Simulation summary

1. rhombohedral Ag3Au5S4 [R-3m]: a learned potential energy of the lowest competing structure from a structure search relative to this crystal (both relaxed with an MLIP only) -61 meV atom⁻¹
2. cubic Ba2ScOsO6 [Fm-3m]: DFT-r2SCAN energy cost of O2 loss 5.49 eV per molecule, first-step weight loss due to O2 release 6.6 %
3. monoclinic HfTa2B7 [C2/m]: DFT-r2SCAN net spin moment 0.0 μB per atom
4. L10 NiZn: DFT-PBE D_calc 8.53 g/cc, formation energy with respect to competing phases -80 meV atom⁻¹, cohesive energy of the solid 3.18 eV/atom, density of states at the Fermi level 0.30 per eV per atom
5. orthorhombic K2PtTe2 [Immm]: rev-vdW-DF2 atomic volume 32 A^3/atom
6. cubic Lu2MgS4 [Fd-3m]: DFT-HSE06 atomic volume 24 A^3/atom; vs experiment: volume 23.44 Å³/atom (diffraction)
7. cubic MnRhPtZn [F-43m]: DFT-r2SCAN D_calc 12.40 g/cc, cohesive energy of the solid 4.54 eV/atom, density of states at the Fermi level 0.367 per eV per atom
8. rhombohedral Y2Fe3Co14 [R-3m]: DFT-r2SCAN atomic volume 13 A^3/atom
9. hexagonal Sc5Tl3 [P6_3/mcm]: DFT-PBE atomic volume 24 A^3/atom
10. triclinic CsFeF3 [P-1]: r2SCAN+U net spin moment 0.4 μB per atom; vs experiment: CsFeF3 (6H, P63/mmc): saturation moment per atom 0.28 μB
11. Ca2MnO4 [I4/mmm]: r2SCAN+U atomic volume 12 A^3/atom
12. rhombohedral AgAuF6 [R-3m]: DFT-r2SCAN D_calc 6.61 g/cc, formation energy with respect to competing phases 48 meV atom⁻¹, cohesive energy of the solid 2.59 eV/atom
13. orthorhombic CsCo2F7 [Pmma]: r2SCAN+U formation enthalpy -2.4 eV/atom
14. HfCuAl [Imma]: DFT-r2SCAN formation enthalpy -0.4 eV/atom
15. AgNiO2 [R-3m]: r2SCAN+U D_calc 7.19 g/cc, formation energy with respect to competing phases -30 meV atom⁻¹, density of states at the Fermi level 0.24 per eV per atom
16. rhombohedral NaTlSe2 [R-3m]: r2SCAN+rVV10 theoretical band gap E_g 0.4 eV
17. Mn3Fe5As4 [P4mm]: DFT-r2SCAN atomic volume 14 A^3/atom
18. cubic Na6O(SO4)S [F-43m]: DFT-r2SCAN D_calc 2.26 g/cc, formation energy with respect to competing phases 76 meV atom⁻¹, cohesive energy of the solid 3.64 eV/atom
19. monoclinic Pr4S5F2 [C2/m]: DFT-HSE06 (remark: 4f levels left out) theoretical minimum vertical gap between the valence and conduction bands 1.92 eV
20. monoclinic TlReOCl5 [Cc]: r2SCAN+rVV10 highest magnetic moment on any atom 0.29 μB, magnetization 0.00 T, energy change from FM to the most stable non-FM ordering -6.1 meV per magnetic atom
21. MgBe2N2 [Fddd]: DFT-PBE shear modulus 130.7 GPa, Young's modulus of elasticity 315 GPa
22. monoclinic CoRe2O8 [C2/m]: r2SCAN+rVV10 D_calc 5.95 g/cc, formation energy with respect to competing phases -31 meV atom⁻¹, cohesive energy of the solid 5.65 eV/atom; vs experiment: CoRe2O8 (phase not stated): density 5.33 g/cm³
23. tetragonal Cs2PdI2Cl4 [I4/mmm]: r2SCAN+rVV10 D_calc 4.43 g/cc, formation energy with respect to competing phases -26 meV atom⁻¹, cohesive energy of the solid 2.94 eV/atom
24. monoclinic aluminium niobate: DFT-PBE net spin moment 0.0 μB per atom